| formula | symmetry | method | V/N [Å³ per atom] | expt. |
|---|---|---|---|---|
| NiIrSn4 | P4/mmm | r²SCAN | 20.7 | - |
| Na2TlCl5 | Cmcm | r2SCAN+rVV10 | 28.7 | - |
| CrRh2 | Cmcm | r²SCAN | 13.5 | - |
| Y2MnPt7P3 | I-4m2 | r²SCAN | 16.8 | - |
| CaTiPt | P4/nmm | r²SCAN | 22.7 | - |
| CsBeNpTe3 | P21/m | r2SCAN+rVV10 | 37.1 | - |
| C2H3Cd2N3O5S | C2/c | r2SCAN+rVV10 | 11.3 | volume = 11.53 Å³/atom (298 K, diffraction) |
| Sn7Cl2F12 | P-6 | r²SCAN | 17.5 | - |
| Sr3PuN4 | Fmm2 | r²SCAN | 17.5 | - |
| NaVS2F2 | P21/m | r²SCAN | 17.0 | - |
| La6CoRh2Ir | R3 | r²SCAN | 28.9 | - |
| Mg2Rh4Zn3 | C2/m | r²SCAN | 14.1 | - |
| Y8Si3SeS4 | R-3m | r²SCAN | 23.2 | - |
| ZrCrGe | Pnma | r²SCAN | 17.2 | - |
| TaFeIrZn | F-43m | r²SCAN | 14.2 | - |
| LiYHf2N4 | Cmcm | r²SCAN | 11.6 | - |
| Y3Pd4Al2 | C2/m | r²SCAN | 20.4 | - |
| SrPuV2O8 | I-4m2 | r²SCAN | 14.3 | - |
| Mg3CuAu2 | Cmmm | r²SCAN | 16.8 | - |
| C15H10BrHgI2N3O | P21/m | r2SCAN+rVV10 | 12.9 | - |
| YO | R-3m | r²SCAN | 18.1 | - |
| TiMo5 | C2/m | r²SCAN | 15.6 | - |
| AuSbO4 | Cc | r²SCAN | 12.1 | - |
| Ti2NiZn3 | P6/mmm | r²SCAN | 14.2 | - |
| IrPtAl2 | P4/mmm | r²SCAN | 13.9 | - |
| Sr10Mg5WMo4O30 | P-1 | r²SCAN | 12.3 | - |
| LaZrPd2 | P4/mmm | r²SCAN | 21.5 | - |
| LaPd4As2 | P42/mnm | r²SCAN | 17.9 | - |
| VGa2Al | I-4m2 | r²SCAN | 14.3 | - |
| Rb2Ga2O(BO3)2 | P21/c | r²SCAN | 15.2 | volume = 15.22 Å³/atom (297 K, diffraction) |
| Zr4W3 | P6/mmm | r²SCAN | 19.7 | - |
| RbTlAsS3 | C2/m | r2SCAN+rVV10 | 29.5 | - |